Computed values

Ni₃CoMg₄Si₄ in P-42m, #111 | r2SCAN | net moment 0.00 μB per atom
NiMnGe in P4/nmm, #129 | PBE | net moment 0.99 μB per atom
CsLiSc2S4 in R-3m | r2SCAN+rVV10 | net moment 0.00 μB per atom
Co₂BaS₃ in Cmcm, #63 | r2SCAN | net moment 0.00 μB per atom
NiPtCl6 in R-3 | r2SCAN+rVV10 | net moment 0.00 μB per atom
NiFe₃Ti₂ in P6₃/mmc, #194 | r2SCAN | net moment 0.83 μB per atom
ScAcO₃ in Pnma, #62 | r2SCAN | net moment 0.00 μB per atom
Ir₅MgB₄ in Immm, #71 | r2SCAN | net moment 0.00 μB per atom
LiIrB in Pnma | r2SCAN | net moment 0.00 μB per atom
K4SrU3O12 in Im-3m | r2SCAN | net moment 0.00 μB per atom
Ta3Sb2O10F in P1 | r2SCAN+rVV10 | net moment 0.00 μB per atom
BeB2O4 in I-4 | PBE | net moment 0.00 μB per atom
AlYbO₃ in Pnma, #62 | r2SCAN | net moment 0.20 μB per atom [observed: saturation moment per atom = 0.76 μB (2 K, angle-dependent magnetisation at 5 T)]
VAsO₄ in I4₁md, #109 | r2SCAN | net moment 0.00 μB per atom
Fe₃Mo₂Si in P6₃/mmc, #194 | r2SCAN | net moment 1.23 μB per atom
P₃N₃Br₃F₃ in Cmc2₁, #36 | r2SCAN+D4 | net moment 0.00 μB per atom
MgC₂O₄ in P2₁/c, #14 | r2SCAN+rVV10 | net moment 0.00 μB per atom
LiCaC2N in C2/m | PBEsol | net moment 0.00 μB per atom
sulvanite-type NbCu₃S₄ in P-43m, #215 | HSE06 | net moment 0.00 μB per atom
Ga₄YYb in P6/mmm, #191 | r2SCAN | net moment 0.03 μB per atom
ScRbSe₂ in C2/c, #15 | r2SCAN+rVV10 | net moment 0.00 μB per atom
InLi in P6₃/mmc, #194 | r2SCAN | net moment 0.00 μB per atom
GdAg3In2 in R3m | r2SCAN | net moment 1.30 μB per atom
YCuO3 in Pnma | r2SCAN | net moment 0.00 μB per atom